First-principles data

With HSEsol, we obtain for L12 TiPd3 (space group Pm-3m) a theoretical E$_{gap}$ of 0.00 eV.

With DD-PBE0, we obtain for SrMoO4 (space group I41/amd) a theoretical E$_{gap}$ of 6.93 eV.

Calculations on Ga3Al4P6As (space group R3m) (+3.6% biaxial strain in the (0001) plane, other dimensions held) with HSE06 yield a theoretical E$_{gap}$ of 2.06 eV.

With HSE06, we obtain for TiFe2Si (space group Fm-3m) a theoretical E$_{gap}$ of 1.96 eV. Experimentally, TiFe2Si (full Heusler L2_1, Fm-3m) has a band gap of 0.4 eV (film, 300 K, optical absorption).